{"formula": "NaLiH4O2BrI", "sg": "Pm", "case": "at 8 GPa", "xc": "DD-r2SCANH", "theoretical E_g (direct) [eV]": 6.965}
{"formula": "ordered In0.5Al0.5P", "sg": "P-4m2, no. 115", "case": "(100) in-plane biaxial strain of +3%, no out-of-plane cell relaxation", "xc": "hybrid DFT (HSE06)", "theoretical E_g (direct) [eV]": 1.867, "expt.": "In0.5Al0.5P (alloy, F-43m): smallest direct gap 2.61 eV (film, 6e+17 carriers per cm³, p-type cladding layer in laser structure, photoreflectance)"}
{"formula": "Y2Ba2O5", "sg": "C2/m, no. 12", "case": "uniaxial [100] strain of -4.5%, laterally clamped", "xc": "BEEF-vdW", "theoretical E_g (direct) [eV]": 3.054}
{"formula": "C2HgN2Se2", "sg": "P2_1/c, no. 14", "xc": "MN12-SX", "theoretical E_g (direct) [eV]": 3.337}
{"formula": "GeSi5", "sg": "P3m1, no. 156", "xc": "MN15", "theoretical E_g (direct) [eV]": 3.338}
{"formula": "β-cristobalite-type germanium dioxide", "sg": "I-42d, no. 122", "case": "(001) in-plane biaxial strain of +1%", "xc": "GW (G0W0@r2SCAN)", "theoretical E_g (direct) [eV]": 7.153, "expt.": "unstrained GeO2 (rutile, P42/mnm): band gap 4.68 eV"}
{"formula": "ZrHgCu2Se2Te2", "sg": "Fmm2, no. 42", "xc": "hybrid DFT (HSE06)", "theoretical E_g (direct) [eV]": 1.092}
{"formula": "potassium calcium bromide", "sg": "Cmcm, no. 63", "case": "(001) in-plane biaxial strain of -1.5%", "xc": "hybrid DFT (HSE06)", "theoretical E_g (direct) [eV]": 5.702, "total energy per atom referenced to zero strain [meV/atom]": 1.659, "average in-plane stress (tensile positive) [GPa]": -0.550}
{"formula": "Al2ScN3", "sg": "P3m1, no. 156", "case": "under 4 GPa", "xc": "HSE12", "theoretical E_g (direct) [eV]": 4.641}
{"formula": "HgCaSrP2", "sg": "Cmc2_1, no. 36", "xc": "hybrid DFT (HSE06)", "theoretical E_g (direct) [eV]": 1.202}
{"formula": "BaCsBr3", "sg": "Pnma, no. 62", "xc": "hybrid DFT (HSE06)", "theoretical E_g (direct) [eV]": 5.524}
{"formula": "GaLiSeS", "sg": "I2_12_12_1, no. 24", "case": "(001) in-plane biaxial strain of +0.75%", "xc": "hybrid DFT (HSE06)", "theoretical E_g (direct) [eV]": 3.638, "total energy per atom referenced to zero strain [meV/atom]": 0.340, "average in-plane stress (tensile positive) [GPa]": 0.339}
{"formula": "zinc-blende boron phosphide", "xc": "hybrid DFT (HSE06)", "theoretical E_g (direct) [eV]": 4.353, "expt.": "BP (F-43m): smallest direct gap 4.25 eV (film, photo- and electroreflectance)"}
{"formula": "Rb3SeO4F", "sg": "P-43m", "xc": "DFT (r2SCAN)", "theoretical E_g (direct) [eV]": 4.755}
{"formula": "ordered In0.5Ga0.5BAs2", "sg": "Amm2, no. 38", "xc": "HISS", "theoretical E_g (direct) [eV]": 1.172, "hole conductivity effective mass (directional harmonic mean) [mₑ]": 0.197}
{"formula": "BaSb", "sg": "P-6m2, no. 187", "xc": "B3LYP", "theoretical E_g (direct) [eV]": 1.978}
{"formula": "KSrP", "sg": "F-43m", "xc": "MS2", "theoretical E_g (direct) [eV]": 1.765}
{"formula": "NaBiOTe", "sg": "P4/nmm", "xc": "MVS", "theoretical E_g (direct) [eV]": 1.395}
{"formula": "Cd2HgZn3S6", "sg": "P3m1", "case": "+1% biaxial strain in the (10-10) plane", "xc": "HSEsol+SOC", "theoretical E_g (direct) [eV]": 1.653}
{"formula": "zinc germanium phosphide", "sg": "P-4m2, no. 115", "xc": "hybrid DFT (HSE06)", "theoretical E_g (direct) [eV]": 1.158, "expt.": "ZnGeP2 (chalcopyrite, I-42d): smallest direct gap 2.34 eV (298 K, at Gamma)"}
{"formula": "TiSi3O8", "sg": "P2/m, no. 10", "xc": "hybrid DFT (HSE06)", "theoretical E_g (direct) [eV]": 2.788}
{"formula": "MgBaB2O5", "sg": "C2, no. 5", "case": "(100) in-plane biaxial strain of +0.5%", "xc": "hybrid DFT (HSE06)", "theoretical E_g (direct) [eV]": 6.426, "total energy per atom referenced to zero strain [meV/atom]": 0.225, "average in-plane stress (tensile positive) [GPa]": 0.531}
{"formula": "barium titanate", "sg": "Amm2, no. 38", "case": "strained +4.5% in shear between [010] and [001]", "xc": "RS-DDH", "remark": "doubtful: the cell may not be fully relaxed", "theoretical E_g (direct) [eV]": 4.132, "expt.": "unstrained BaTiO3 (tetragonal, P4mm): smallest direct gap 3.05 eV (single crystal, 298 K, from k^2 extrapolation, optical absorption edge)"}
{"formula": "γ-triphosphorus pentanitride", "case": "uniaxial [100] strain of -3%, laterally clamped", "xc": "DD-r2SCANH", "theoretical E_g (direct) [eV]": 5.558}
{"formula": "GaAuAg2F6", "sg": "C2/m, no. 12", "xc": "hybrid DFT (HSE06)", "theoretical E_g (direct) [eV]": 3.118}
{"formula": "BaSbO3", "sg": "C2/m, no. 12", "case": "cell parameters taken from BaBiO3", "xc": "DFT-PBEsol", "theoretical E_g (direct) [eV]": 1.633, "expt.": "unstrained BaSbO3 (breathing-distorted cubic perovskite, Fm-3m): smallest direct gap 2.54 eV (powder, 300 K, diffuse reflectance spectroscopy)"}
{"formula": "CdLiRbS2", "sg": "P3m1, no. 156", "xc": "PBEsol+D3(BJ)", "theoretical E_g (direct) [eV]": 1.389}
{"formula": "NbCsS2", "sg": "P-6m2, no. 187", "xc": "rSCAN", "theoretical E_g (direct) [eV]": 1.001}
{"formula": "Ag2SiSTe2", "sg": "Cmc21", "xc": "DFT (LDA)", "theoretical E_g (direct) [eV]": 0.662}
{"formula": "InPS4", "sg": "I-4, no. 82", "case": "uniaxial [001] strain of +1.5%, laterally clamped", "xc": "DFT-PBEsol", "theoretical E_g (direct) [eV]": 2.405, "expt.": "unstrained InPS4 (I-4): band gap 3.44 eV"}
{"formula": "tialite (aluminum titanate)", "case": "uniaxially strained by +2% along [001]", "xc": "HISS", "theoretical E_g (direct) [eV]": 5.842}
{"formula": "ordered Sc0.5In0.5WN3", "sg": "Pm, no. 6", "xc": "hybrid DFT (HSE06)", "theoretical E_g (direct) [eV]": 2.606}